Simulation summary

TiCuAu [I4mm]
functional: DFT (PBEsol)
elastic modulus C33: 288.5 GPa
elastic modulus C44: 81.77 GPa
highest spin magnetic moment among all atomic sites: 0.229 μB

Ta2NiPdAl2 [C2/m]
functional: r2SCAN meta-GGA
average DOS within approximately ±0.2 eV of the Fermi level: 0.720 states/eV per atom

zirconium monogermanide [Fm-3m]
functional: HSE06 hybrid DFT
calculated band gap Eg: 0.0 eV
experiment: ZrGe (Pnma): band gap = 0 eV (metallic, no gap)

P8SeS3 [Cm]
functional: RPA@r2SCAN
P2Se–P2S mixing energy (P21/m endmembers as reference): 0.767 meV/atom

Al2BNP2 [Cm]
functional: HSE06 hybrid DFT
calculated minimum direct band gap: 1.059 eV

Sr2CdH6 [Fm-3m]
functional: DFT-LDA
remark: doubtful
static relative permittivity: 25

lithium [Im-3m], -1.2% [001] uniaxial strain
functional: rev-vdW-DF2
mean atomic volume: 20 A^3/atom
experiment: unstrained Li (Im-3m): volume = 21.05 Å³/atom (20 K, diffraction)

Zr4Zn3AgIn4 [Imm2]
functional: HSE06 hybrid DFT
average DOS within approximately ±0.4 eV of the Fermi level: 0.330 states/eV per atom

InAl2N3 [I-4m2], +1% biaxial strain in the (001) plane
functional: r2SCAN meta-GGA
lattice strain Δd/d0 of the (001) planes: -1.219 %

AgCuCdGeSe2S2 [C2]
functional: SOGGA
formation energy from the elements: -0.3 eV per atom

HfMnCoRh [F-43m]
functional: DFT (PBEsol)
remark: without LO-TO splitting
highest optical phonon frequency at Γ: 210 1/cm

ZnSiN2 [I-42d]
functional: PET-OMAD-S (machine-learned potential)
mean atomic volume: 10 A^3/atom

Au5Pt [P4/mmm]
functional: HSE06 hybrid DFT
formation energy from the elements: 0.0 eV per atom

AlBN2 [Pc], +0.5% uniaxial strain along [001]
functional: DFT-LDA
calculated band gap Eg: 2.6 eV

SrCaMgPSb [Cmc21]
functional: r2SCAN meta-GGA
static relative permittivity: 14

Nb2IrPt5 [I4/mmm], -2% [100] uniaxial strain
functional: PET-OMat-S (machine-learned potential)
strain-induced change in total energy: 5.689 meV/atom
tension-positive uniaxial stress: -6.044 GPa

Rb2NaTcO4 [I-4]
functional: r2SCAN-L
conduction-band effective mass: 1.74 m_e

Sc2Ru3Ir [R-3m]
functional: AM05
average DOS within approximately ±0.2 eV of the Fermi level: 0.894 states/eV per atom

TaV2C2 [R-3m]
functional: PET-OMAD-S (machine-learned potential)
compression modulus: 238 GPa

LaAg4Al2 [I4/mmm]
functional: r2SCAN meta-GGA
formation energy from the elements: -0.3 eV per atom

chlorine [P21/c], pressure: 4.5 GPa
functional: rVV10
lowest Γ-point phonon frequency excluding acoustic modes (imaginary reported as negative): 100.5 1/cm

Al5P3Sb2 [R3m], on the lattice of Ga5P3Sb2
functional: PET-MAD-S 1.6 (machine-learned potential)
remark: without LO-TO splitting
highest optical phonon frequency at Γ: 456 1/cm

GaAl2PAs2 [I-4m2]
functional: r2SCAN meta-GGA
κl,avg (300 K): 36.28 W/(m K)
in-plane (⊥ c) lattice thermal conductivity at 300 K: 40.48 W/(m K)
isotopically pure lattice thermal conductivity κ_pure at 300 K, averaged over x, y and z: 36.85 W/(m K)

Cd2Zn2Se3Te [Pm]
functional: r2SCAN meta-GGA
mean atomic volume: 27 A^3/atom